Computed values

| Formula | Space group | Case | Functional | Remark | Calculated Eg,opt [eV] | measured |
|---|---|---|---|---|---|---|
| P2 S6 Sn1 | R3 | lattice parameters and atomic positions from r2SCAN+rVV10 | r²SCAN+rVV10 with independent particles and HSE06's gap, where absorption reaches 1 per μm | by direct transitions alone, 0.25 eV above the indirect gap | 2.41 | band gap 2.3 eV (layered rhombohedral R3, single crystal, UV-Vis-NIR transmission) |